First-principles data

SnGa, film with its surfaces parallel to the (100) planes, ca. 11 Å thick
functional: r2SCAN meta-GGA
calculated bandgap energy: 0.00 eV

ordered GaP0.6As0.4 in R3m, #160, (11-20) slab, 3.9-Å-thick slab
functional: revTPSS
ionisation energy: 5.42 eV

ordered In0.5Al0.5N in P3m1, #156, (11-20) slab, 6.6-Å-thick slab
functional: HSE06@PBE
ionisation energy: 6.20 eV

LaI in P63/mmc
functional: r2SCAN+rVV10
V/N: 32.8 A^3/atom
experimental value: volume 32.46 Å³/atom (diffraction)

ordered Hf0.75Ti0.25O2 in I-42m, #121, neutral Hf monovacancy (V_{Hf}) (4-fold site), 24-atom supercell
functional: r2SCANh
calculated largest energy gap near the Fermi level: 4.385 eV
calculated HOMO-LUMO gap: 0.000 eV

Al4AsSb3 in R3m, (11-20) surface, 4.3 Å film
functional: HSE06 hybrid DFT
electron affinity χ: 3.49 eV

wurtzite InN in P63mc, (11-20) surface, 7.2 Å film
functional: r2SCAN meta-GGA
calculated bandgap energy: 0.69 eV
experimental value: bulk InN (wurtzite, P63mc): band gap 0.69 eV (0 K)

ordered MoS1.5Se0.5 in P3m1, #156, neutral Se-on-Mo antisite defect (Se_{Mo}) (next to 3 S and 3 Se), 24-atom supercell
functional: PBE+D3(BJ)
mean radial displacement of the defect's first coordination shell (positive outward): 0.088 angstrom
maximum host-atom displacement Δr_max: 0.206 angstrom

GeSi3C3Sn in P3m1, #156, (11-20) slab, 5.1-Å-thick slab
functional: r2SCAN meta-GGA
work function Φ: 5.09 eV

TiLi8O6 in P6_3cm, #185, neutral O monovacancy (V_{O}) (next to 4 Li and 1 Ti), 30-atom supercell
functional: GGA-PBEsol
mean radial displacement of the defect's first coordination shell (positive outward): 0.080 angstrom
maximum host-atom displacement Δr_max: 0.145 angstrom

Ga3In3Se5Te in Cm, #8, 2D sheet, 1 monolayer
functional: r2SCAN+D3(BJ)
cleavage energy E_cl: 0.26 J/m²

GaIn2B3N6 in P-6, #174
functional: DFT-LDA
remark: doubtful: it includes the strain energy of another functional's geometry
formation energy referenced to the P63/mcm phases of InB2N3 and InGa2N3: 119.5 meV atom⁻¹

NaCl-type NaH, neutral Na monovacancy (V_{Na}), 32-atom cell, H-rich growth conditions
functional: MACE-MPA-0 (machine-learned potential)
E_f: 0.75 eV

FeCrTe2 in Imm2, #44
functional: PET-OMat-S (machine-learned potential)
formation enthalpy: 0.02 eV per atom

In5Ga3N8 in P-4
functional: MACE-MPA-0 (machine-learned potential)
formation enthalpy: -0.15 eV per atom

SnGaIn2Ag12 in I4/mmm, #139
functional: GGA-PBE
remark: doubtful: it includes the strain energy of another functional's geometry
formation enthalpy: 0.02 eV per atom